crystal  space group  case  measured  theory  remark  result
NiAs-type PtPb  -  -  -  DFT (PBE)  -  N(E) within ~0.2 eV of EF 0.523 states/eV per atom; average Fermi velocity 7.458 10⁵ m/s
YBO3  Pnma  at 3 GPa  -  HSE06 hybrid DFT  doubtful  calculated Eg 6.63 eV
CrSi  P213  -  -  DFT-LDA  -  N(E) within ~0.2 eV of EF 1.051 states/eV per atom
wurtzite BeSe  -  -  BeSe (zincblende, F-43m): smallest direct gap = 5.5 eV (direct gap at zone centre)  GW (G₀W₀@PBE)  -  calculated Eg (direct) 5.236 eV
NaMnH3  Pm-3m, #221  ε_biax = +1.5% in the (111) plane  -  MS2  not the ground state; doubtful: it includes the strain energy of another functional's geometry  energy difference ΔE with respect to the unstrained lattice -0.405 meV atom⁻¹
VW3S4Se4  P3m1  -  -  DFT (PBE)  -  magnetic moment 0.06 μB per atom
half-Heusler ScNiSb  F-43m, #216  -  -  DFT (PBE)  without LO-TO splitting  highest-frequency Γ mode without LO–TO splitting 235 cm-1
CaTi2Sn2  P4/nmm, #129  -  -  DFT (PBEsol)  -  density ρ 5.188 g/cc; ⟨dNN⟩ 2.881 Å; cell parameter a 4.319 Å; c 12.81 Å; average Sn-site bond length (first coordination sphere) 2.894 Å
GeSnO3  Amm2, #38  lattice parameters set to GeTiO3 values  -  r2SCAN meta-GGA  -  calculated Eg (direct) 3.555 eV
CaMgCuO3  Imm2  -  -  RPBE+D3  -  calculated Eg 0.00 eV
Ti2SiGeO8  Imm2, #44  lattice parameters set to Sn2SiGeO8 values  -  r2SCAN meta-GGA  -  calculated Eg 1.71 eV
Heusler AuCuZn2  -  -  volume = 14.38 Å³/atom (diffraction)  SevenNet-l3i5 (machine-learned potential)  -  volume 14.8 A^3/atom
TaNbAs2P2  Cm, #8  +2% strain applied along the [001] axis  -  DFT (PBEsol)  -  energy difference ΔE with respect to the unstrained lattice 4.650 meV atom⁻¹; uniaxial stress σ (positive in tension) 4.525 GPa
K2TaNbO6  R3m, #160  ε_biax = +1.5% in the (0001) plane  -  DFT (PBE)  -  energy difference ΔE with respect to the unstrained lattice 4.506 meV atom⁻¹; average of the two in-plane principal stresses (tension taken as positive) 3.912 GPa
CdHg3Zn2Se6  P3m1, #156  -  -  Stillinger-Weber (force field)  without LO-TO splitting  highest-frequency Γ mode without LO–TO splitting 313 cm-1
NaAgBr2  P3m1  on the lattice of NaAgCl2  -  DFT (PBE)  -  harmonic mean of the directional hole effective masses 0.965 m_0
CdZn5Te6  P3m1, #156  -  -  PET-OMAD-S (machine-learned potential)  -  volume 29.0 A^3/atom
ordered In0.5Sc0.5N  Pna21, #33  -  -  DFT (PBE)  -  me* 0.55 m_0
MgZn5Se3Te3  P3m1, #156  -  -  HSE06@PBE  -  calculated Eg 1.55 eV
cubic perovskite YAlO3  Pm-3m  at 15 GPa  -  r2SCAN meta-GGA  -  calculated Eg (direct) 4.110 eV
AgCuAs2Se2  Pmn21, #31  lattice parameters set to AgCuAs2S2 values  -  PBE+D3(BJ)  -  N(E) within ~0.4 eV of EF 0.145 states/eV per atom
Sr4ZrHf3O12  Pmmm, #47  P = 2 GPa  -  DFT (PBE)  -  calculated Eg (direct) 3.811 eV
Li2AgAuPd2O4  Pmm2  +2% biaxial strain in the (100) plane  -  DFT (PBE)  -  cell parameter a 2.972 Å; lattice parameter b 4.531 Å; c 19.64 Å; density ρ 7.479 g/cc; ⟨dNN⟩ 2.072 Å; smallest first-neighbour distance of silver 2.287 Å
SrCo7O9  P4/mmm, #123  -  -  PBE+U  -  cell parameter a 3.905 Å; c 11.80 Å